Task: estimate the DFT-PBEsol result for RuPt2Ni (P4/mmm) (-3.6% uniaxial strain along [110]).
Answer: computed band gap 0.00 eV

Q: What does DFT-PBEsol give for Na3PS4 (P-421c) (at 6 GPa)?
A: The volume is 17.9 Å³/atom.
In experiments on Na3PS4 (P-421c) at ambient pressure, the volume is 21.44 Å³/atom (300 K, diffraction).

Q: What does hybrid DFT (HSE06) give for tetragonal Zn2HgSeTe2 (I-4m2)?
A: The computed band gap is 1.12 eV.

Task: estimate the DFT-PBEsol result for hexagonal HfOsSi (P-62m) (under uniaxial strain of -1.2% in the [11-20] direction) (remark: doubtful: the average over energy may be far from the value at the Fermi level itself, and can even change the other way).
Answer: density of states within about 0.2 eV of the Fermi level 0.424 states/eV per atom

Q: What does Tersoff (force field) give for Ge3Si (C2/m) (-3% biaxial strain in the (001) plane, other dimensions held)?
A: The lowest optical phonon at the zone centre (negative if imaginary) is 112.5 cm⁻¹.

Task: estimate the LDA (VWN) result for monoclinic Ni2Cu3 (C2/m).
Answer: computed band gap 0.00 eV

Task: estimate the DFT-PBEsol result for tetragonal CsLiSnN2 (P-4m2).
Answer: volume 19.0 Å³/atom

Q: What does DFT-PBE give for cubic MnCo3 (Pm-3m) (in the TiCo3 lattice)?
A: The mean distance to the nearest neighbour is 2.547 Å and the mean distance from the Mn site to its 12 nearest neighbours is 2.547 Å.

Q: What does DFT-PBEsol give for tetragonal KAg2PS4 (I-42m) (under 4 GPa pressure)?
A: The computed band gap is 1.00 eV.
Experimentally, KAg2PS4 (I-42m) at ambient pressure has an optical gap of 2.92 eV (at an unstated temperature, from a Tauc plot).

Task: estimate the DFT-PBE result for monoclinic Ti5SnP6 (C2/m).
Answer: volume 16.6 Å³/atom

Task: estimate the rSCAN result for monoclinic Co2Ni2GeSi3 (Pm) (-4.5% isotropic strain within the (100) plane).
Answer: density of states within about 0.2 eV of the Fermi level 0.372 states/eV per atom

Q: What does revPBE give for hexagonal molybdenum mononitride (P63mc) (remark: doubtful)?
A: The density of states within about 0.2 eV of the Fermi level is 0.763 states/eV per atom and the mean Fermi velocity is 3.565 10⁵ m/s.

Task: estimate the DFT (r2SCAN) result for TaV3O8 (Amm2) (+0.5% uniaxial strain along [010]).
Answer: net magnetic moment 0.33 μB/atom

Task: estimate the SevenNet-l3i5 (machine-learned potential) result for orthorhombic Pb2TiSnO6 (Pmm2) (under biaxial strain of +1.5% in the (001) plane, other dimensions fixed).
Answer: energy relative to the unstrained cell 5.560 meV/atom and mean in-plane stress, positive in tension 4.135 GPa

Q: What does DFT-PBE give for tetragonal VMoS5 (I4mm)?
A: The density of states within about 0.2 eV of the Fermi level is 0.672 states/eV per atom.

Task: estimate the DFT (LDA) result for tetragonal Sn2CO2 (I-4m2) (under 3 GPa pressure).
Answer: computed smallest direct gap 0.219 eV